| Crystal | Space group | System | observed | Method | Remark | Result |
|---|---|---|---|---|---|---|
| ordered Hf$_{0.5}$Zr$_{0.5}$Se$_{2}$ | R$\bar{3}$m, no. 166 | - | - | PBE | - | density 7.269 g/cm³; mean distance to the nearest neighbour 2.685 Å; lattice constant a 5.011 Å; lattice constant c 18.46 Å; mean distance from the Se site to its 4 nearest neighbours 2.861 Å |
| InAlNSb | Cm | - | - | PBE | - | density 5.637 g/cm³; mean distance to the nearest neighbour 2.032 Å; lattice constant a 5.445 Å; lattice constant b 5.576 Å; lattice constant c 5.883 Å; β of the conventional cell 113.7 ° |
| Pb$_{3}$Si$_{5}$ | Pmm2, no. 25 | - | - | PBEsol | - | density 5.955 g/cm³; mean distance to the nearest neighbour 2.484 Å; lattice constant a 3.982 Å; lattice constant b 4.240 Å; lattice constant c 12.58 Å; mean distance from the Pb site to its 4 nearest neighbours 2.775 Å |
| FeSb2 | Pnnm | - | density 8.154 g/cm³ (loellingite, 298 K), a = 5.828, b = 6.533, c = 3.196 Å (300 K, synchrotron powder diffraction, on the paper's own axes) | PBE | - | density 8.026 g/cm³; mean distance to the nearest neighbour 2.574 Å; lattice constant a 5.752 Å; lattice constant b 6.508 Å; lattice constant c 3.309 Å; mean distance from the Fe site to its 6 nearest neighbours 2.576 Å |
| TiZr$_{2}$Ge | R$\bar{3}$m, no. 166 | - | - | PBE | not the ground state | density 6.535 g/cm³; mean distance to the nearest neighbour 2.920 Å; lattice constant a 4.771 Å; lattice constant c 11.72 Å; mean distance from the Ge site to its 8 nearest neighbours 2.924 Å |
| LuAlO3 | R32 | - | LuAlO3 (Pnma): density 8.4 g/cm³ (298 K, Ce-activated) | PBEsol | - | density 7.680 g/cm³; mean distance to the nearest neighbour 1.989 Å; lattice constant a 5.218 Å; lattice constant c 13.75 Å; mean distance from the Lu site to its 6 nearest neighbours 2.190 Å |
| calcium nitride fluoride | R$\bar{3}$m, no. 166 | - | - | PBE | - | density 2.980 g/cm³; mean distance to the nearest neighbour 2.455 Å; lattice constant a 3.540 Å; lattice constant c 17.43 Å; mean distance from the N site to its 6 nearest neighbours 2.398 Å |
| Ca$_{2}$AlTaO$_{6}$ | I4/m, no. 87 | - | - | LDA | - | density 5.917 g/cm³; mean distance to the nearest neighbour 1.991 Å; lattice constant a 5.303 Å; lattice constant c 7.667 Å; mean distance from the Al site to its 6 nearest neighbours 1.880 Å |
| tantalum ditelluride | Pa$\bar{3}$, no. 205 | - | TaTe2 (C2/m): density 9.4 g/cm³ | PBEsol | - | density 9.313 g/cm³; mean distance to the nearest neighbour 2.784 Å; lattice constant a 6.776 Å; mean distance from the Ta site to its 6 nearest neighbours 2.784 Å |
| cubic potassium fluorosilicate | Fm$\bar{3}$m, no. 225 | uniaxial strain ε = -1.6% along [001] | unstrained K2SiF6 (hieratite, cubic, Fm-3m): density 2.67 g/cm³ (specific gravity of mineral) | PBE | - | density 2.611 g/cm³; mean distance to the nearest neighbour 1.988 Å; shortest distance from Si to its first shell of neighbours 1.717 Å; longest distance from Si to its first shell of neighbours 1.722 Å; mean transverse strain 0.500 % |
| NaCl-type cadmium sulphide | - | - | a = 5.464 Å (powder); CdS (hexagonal, P63mc): density 4.82 g/cm³ (298 K) | PBE | - | density 5.767 g/cm³; mean distance to the nearest neighbour 2.750 Å; lattice constant a 5.500 Å; mean distance from the Cd site to its 6 nearest neighbours 2.750 Å |
| Ni2GeO4 | Fd-3m | +0.75% biaxial strain in the (001) plane | - | r²SCAN | - | density 6.015 g/cm³; mean distance to the nearest neighbour 1.863 Å; shortest distance from Ge to its first shell of neighbours 1.790 Å; longest distance from Ge to its first shell of neighbours 1.790 Å; strain normal to the (001) plane -0.731 % |
| wurtzite BeS | P63mc | - | BeS (ZnS type, F-43m): density 2.36 g/cm³ | PBE | - | density 2.336 g/cm³; mean distance to the nearest neighbour 2.114 Å; lattice constant a 3.446 Å; lattice constant c 5.678 Å; mean distance from the S site to its 4 nearest neighbours 2.117 Å |
| scandia | R$\bar{3}$c, no. 167 | - | Sc2O3 (cubic, Ia-3): density 3.841 g/cm³ (theoretical density) | PBE | - | density 3.830 g/cm³; mean distance to the nearest neighbour 2.079 Å; lattice constant a 5.372 Å; lattice constant c 14.35 Å; mean distance from the Sc site to its 6 nearest neighbours 2.147 Å |
| Rb$_{3}$CuO$_{2}$ | R$\bar{3}$c, no. 167 | - | - | PBE | - | density 3.968 g/cm³; mean distance to the nearest neighbour 2.371 Å; lattice constant a 8.220 Å; lattice constant c 15.10 Å; mean distance from the Cu site to its 2 nearest neighbours 1.823 Å |
| ordered Nb$_{0.25}$Ta$_{0.75}$Si | Pmm2, no. 25 | - | - | PBEsol | - | density 9.933 g/cm³; mean distance to the nearest neighbour 2.648 Å; lattice constant a 3.216 Å; lattice constant b 7.974 Å; lattice constant c 4.876 Å; mean distance from the Nb site to its 10 nearest neighbours 2.759 Å |
| Al$_{4}$AsN$_{3}$ | P$\bar{4}$3m, no. 215 | - | - | PBEsol | - | density 3.590 g/cm³; mean distance to the nearest neighbour 2.009 Å; lattice constant a 4.703 Å; mean distance from the N site to its 4 nearest neighbours 1.974 Å |
| CaAl2HfO6 | P4/mmm | - | - | r²SCAN | - | density 6.326 g/cm³; mean distance to the nearest neighbour 1.962 Å; lattice constant a 3.636 Å; lattice constant c 7.315 Å; mean distance from the Ca site to its 12 nearest neighbours 2.680 Å |
| W2Nb3 | Fmmm | - | - | PBEsol | - | density 12.90 g/cm³; mean distance to the nearest neighbour 2.741 Å; lattice constant a 3.204 Å; lattice constant b 4.529 Å; lattice constant c 22.95 Å; mean distance from the Nb site to its 8 nearest neighbours 2.808 Å |
| cubic gallium antimonide | - | - | density 5.6 g/cm³, a = 6.095 Å (zincblende, 77 K) | PBEsol | - | density 5.569 g/cm³; mean distance to the nearest neighbour 2.647 Å; lattice constant a 6.113 Å; mean distance from the Sb site to its 4 nearest neighbours 2.647 Å |
| In2Al3PSb4 | R3m | - | - | PBE | - | density 4.505 g/cm³; mean distance to the nearest neighbour 2.642 Å; lattice constant a 4.414 Å; lattice constant c 54.29 Å; mean distance from the Al site to its first shell of neighbours 2.634 Å |
| LaYLu$_{2}$O$_{6}$ | P$\bar{3}$m1, no. 164 | - | - | LDA | - | density 7.582 g/cm³; mean distance to the nearest neighbour 2.178 Å; lattice constant a 3.687 Å; lattice constant c 12.53 Å; mean distance from the Lu site to its 2 nearest neighbours 2.129 Å |
| indium monotelluride | Fm$\bar{3}$m, no. 225 | (001)-plane biaxial strain: -0.5% | unstrained InTe (tetragonal, I4/mcm): density 6.29 g/cm³ | LDA | - | density 7.222 g/cm³; mean distance to the nearest neighbour 3.024 Å; shortest distance from Te to its first shell of neighbours 3.024 Å; longest distance from Te to its first shell of neighbours 3.048 Å; strain normal to the (001) plane 0.297 % |
| BiRuO$_{3}$ | P4mm, no. 99 | - | - | rev-vdW-DF2 | - | density 9.261 g/cm³; mean distance to the nearest neighbour 2.073 Å; lattice constant a 4.067 Å; lattice constant c 3.881 Å; mean distance from the Ru site to its 5 nearest neighbours 2.010 Å |